Within EAM (force field), Cu2AgAlNi12 (P-1, No. 2) is found to have an atomic volume of 11.7 Å³ per atom. Within r2SCAN, AlLiAgSc (F-43m, No. 216) is found to have a crystal density of 4.605 g/cm3, an average nearest-neighbor distance ⟨dNN⟩ of 2.796 Å, a lattice constant a of 6.458 Å and an Ag-site bond length averaged over the 8 nearest neighbours of 2.796 Å. AlAuTe2 (I-42d, No. 122) was studied in LDA, where its lowest q = 0 optical phonon frequency ν_opt (minus sign if imaginary) equals 15.52 cm^-1. As measured, unstrained Cr2B (Fddd) has a band gap of 0 eV (a metal, no gap). Cr2B (Fddd, No. 70) (+2.4% (001) biaxial strain) was studied in r2SCAN+rVV10, where its calculated E_gap equals 0.00 eV. C6H6S4 (P2_1, No. 4) was studied in RS-DDH, where its calculated E_gap equals 3.20 eV. Within SevenNet-l3i5 (machine-learned potential), SnCd2GeAs4 (I-42m, No. 121) is found to have an atomic volume of 28.0 Å³ per atom. C2N2Te2 (P2_12_12_1, No. 19) was studied in HSE06+D3, where its calculated E_gap equals 3.12 eV. AlPd2Pt (Fmmm, No. 69) (ε_[100] = +1%, uniaxial) was studied in PBEsol, where its electronic density of states near the Fermi level (within about 0.2 eV) equals 0.550 states/eV per atom, its strain energy equals 0.052 meV atom⁻¹ and its uniaxial stress (tension positive) equals 0.338 GPa. SnCr2NiO6 (R3, No. 146) (biaxially strained by +1.5% in the (11-20) plane, cell otherwise fixed) was studied in r2SCAN, where its average nearest-neighbor distance ⟨dNN⟩ equals 2.006 Å, its shortest bond length from Sn to its first coordination sphere equals 2.040 Å and its longest Sn–neighbour distance in the first coordination sphere equals 2.152 Å. CuLi3I4 (Amm2, No. 38) was studied in PBEsol+U, where its electron effective mass equals 0.28 m₀. When unstrained KTaO3 (Pm-3m) is measured, the smallest direct gap is 4.35 eV (single crystal, spectroscopic ellipsometry). Within HSE06, KTaO3 (Pm-3m) (+2% biaxial strain in the (110) plane) is found to have a calculated Eg^dir of 3.958 eV, a strain energy of 12.78 meV atom⁻¹ and a mean in-plane stress (negative in compression) of 7.969 GPa. PdIr4Nb5 (P4/mmm, No. 123) was studied in optB88-vdW (remark: doubtful: it includes the strain energy of another functional's geometry), where its formation energy from the elements equals -0.52 eV per atom. Co3Cr (Pmmm, No. 47) was studied in r2SCAN (remark: doubtful), where its polycrystalline shear modulus in the Voigt-Reuss-Hill approximation equals 94.48 GPa, its Young's modulus (Voigt–Reuss–Hill average) equals 246.5 GPa, its ν_VRH equals 0.305, its polycrystalline longitudinal sound velocity equals 6.213 km s⁻¹, its polycrystalline transverse sound velocity equals 3.293 km s⁻¹ and its Debye temperature derived from elastic moduli equals 494.1 K. Within r2SCAN, In3Co3Pd2 (P-62m, No. 189) (remark: doubtful) is found to have a lattice constant c of 3.835 Å. Within r2SCAN, HfNi4Zn2Ge (P4/mmm) is found to have a crystal density of 10.03 g/cm3, an average nearest-neighbor distance ⟨dNN⟩ of 2.513 Å, a lattice constant a of 4.113 Å, a lattice constant c of 6.037 Å and a Ni-site bond length averaged over the 14 nearest neighbours of 2.721 Å. Within r2SCAN, W7Ta (C2/m, No. 12) (ε_[100] = +1.6%, uniaxial) is found to have a longest W–neighbour distance in the first coordination sphere of 2.805 Å and a mean transverse normal strain of -0.475 %.